Calculated properties

When Ge₂Te₃ (space group #162) is calculated with HSE06, the density of states within about 0.2 eV of the Fermi level is 0.306 states/eV per atom.
We ran r2SCANh on ordered In₀.₇₅Al₀.₂₅N (space group #6) and found that its theoretical widest gap near the Fermi level is 1.335 eV and its theoretical gap between filled and empty levels is 1.335 eV.
We ran r2SCAN+SOC on niobium on the molybdenum site (site 1 of 3) in TiMo₃Al₁₂ (space group #8) (1 in 6) (remark: doubtful: it includes the strain energy of another functional's geometry) and found that its substitution energy is -0.15 eV.
When tin on the niobium site in Zr₂Ti₂NbN₅ (space group #166) (1 in 4) is calculated with rMS-RPBEl (remark: doubtful: it includes the strain energy of another functional's geometry), the substitution energy is 4.96 eV.
We ran HISS+SOC on the (110) InGa₂Sb₃ surface (space group #36) (8.6 Å film) and found that its theoretical band gap is 1.45 eV.
We ran HSE06 on the (101) MoCuAl₄ surface (space group #123) (10.1 Å film) and found that its theoretical band gap is 0.00 eV.
When Ti5NbAl6 (space group Immm) is calculated with HSE06, the density of states within about 0.4 eV of the Fermi level is 0.521 states/eV per atom.
When Zr₃N (space group #167) is calculated with MS0, the density of states within about 0.4 eV of the Fermi level is 0.741 states/eV per atom.
When the (110) simple cubic polonium surface (11.7 Å film) is calculated with SOGGA (remark: doubtful), the density of states within about 0.2 eV of the Fermi level is 0.547 states/eV per atom.
We ran v2-sregTM on V4Al5 (space group I4/mmm) and found that its density of states within about 0.2 eV of the Fermi level is 0.622 states/eV per atom.
When Sn substituting for Ga (site 1 of 2) in In3GaO6 (space group R-3) (1 in 4) is calculated with PBEsol, the lattice constant a is 9.001 Å, the lattice constant c is 10.75 Å, the mean distance from the doped site to its 6 nearest neighbours is 2.064 Å and the change in volume per atom is 2.704 %.
We ran HSE12s on the (100) surface of Ga3Al2N2P3 (space group I-4m2) (5.4 Å film) (remark: doubtful: the cells may differ in a second way, such as a distortion that only some of them made, so their differences needn't come from the stated change) and found that its theoretical smallest direct gap is 0.663 eV.
We ran HSE06 on a neutral missing tellurium atom (site 1 of 4) in ordered Mg₀.₁₂₅Cd₀.₈₇₅Te (space group #42) (32-atom cell, from the pure elements) and found that its formation energy is 2.98 eV.
When MnAuO3 (space group P21/m) is calculated with PBEsol (remark: not the ground state), the elastic Debye temperature is 321.5 K.
When Na₄InRh₃Se₈ (space group #166) is calculated with TPSS (remark: doubtful: it includes the strain energy of another functional's geometry), the formation energy is -0.72 eV per atom.
When a neutral missing manganese atom in manganese fluorotitanate (MnTiF₆) (space group #225) (32-atom cell, from the pure elements) is calculated with LDA, the formation energy is 4.98 eV.
We ran BEEF-vdW on neutral interstitial tin in AuSn₅Sb₄ (space group #139) (30-atom cell, from the pure elements) (remark: doubtful: it includes the strain energy of another functional's geometry) and found that its formation energy is 1.08 eV.
We ran r2SCAN on the (100) Rb₂KTcO₄ surface (space group #82) (6.3 Å film) and found that its ionization potential is 2.66 eV.
We ran PBEsol on a film, in (010) orientation, of MgNi₅ (about 11 Å thick) and found that its net magnetic moment is 0.40 μB per atom.
When ordered Cd₀.₂Hg₀.₄Zn₀.₄S (space group #8) is calculated with r2SCAN, the mean electron effective mass is 0.12 electron masses.
When the (11-20) surface of CoAu2AgIn (space group P3m1) (4.3 Å film) is calculated with r2SCAN (remark: doubtful: the cells may differ in a second way, such as a distortion that only some of them made, so their differences needn't come from the stated change), the surface energy is 0.79 J/m².
When a film, in (101̄0) orientation, of RbVBr₃ (about 13 Å thick) is calculated with PBEsol+DMFT, the largest lasting moment of a d shell in the paramagnet is 2.953 μB and the largest instantaneous moment of a d shell is 3.046 μB.
We ran HSE06+D3 on a sheet of SiSe2 (space group P-4m2) (3 layers) and found that its cleavage energy is 0.20 J/m².
When nickel orthovanadate (Ni₃V₂O₈) (space group #64) is calculated with HSE06, the lattice constant a is 5.930 Å, the lattice constant b is 11.38 Å and the lattice constant c is 8.235 Å. Experiment gives Ni3V2O8 (Cmce) a = 5.932, b = 11.385, c = 8.239 Å (299 K, diffraction, on the paper's own axes).
When Sr₄BiSbO (space group #63) is calculated with M06-SX (remark: doubtful: it includes the strain energy of another functional's geometry), the energy of mixing from Sr4Bi2O and Sr4Sb2O in the I4/mmm structure is 1.068 meV/atom.
When the (101) surface of Sr2Pd (space group I4/mcm) (5.1 Å film) is calculated with HSE06 (remark: doubtful: it includes the strain energy of another functional's geometry), the surface energy is 0.41 J/m².
We ran PBEsol on Sc₄Ag₂CuAl (space group #166) and found that its volume is 18.6 Å³ per atom.
When wurtzite InP (space group P63mc) is calculated with HSE06, the theoretical widest gap near the Fermi level is 1.424 eV and the theoretical gap between filled and empty levels is 1.424 eV. In experiments on InP (P63mc), the band gap is 1.42 eV (nanostructure, 300 K, photoluminescence).
When MgPtGa₃ (space group #107) is calculated with r2SCAN, the theoretical band gap is 0.00 eV.
When a neutral missing phosphorus atom in SrCoZnP (space group #129) (32-atom cell) is calculated with HSE06 (remark: doubtful), the net spin moment of the cell is 9.726 μB.
We ran PBEsol on cobalt on the copper site in 2H-copper aluminum dioxide (space group #194) (1 in 8) (remark: doubtful: the run may have ended in a false, metastable or unconverged electronic or spin state) and found that its substitution energy is 1.28 eV.
When ruthenium on the iron site in Sr₂FeO₃F (space group #107) (1 in 4) is calculated with r2SCAN, the net spin moment of the cell is 4 μB and the largest spin moment on one atom is 3.805 μB.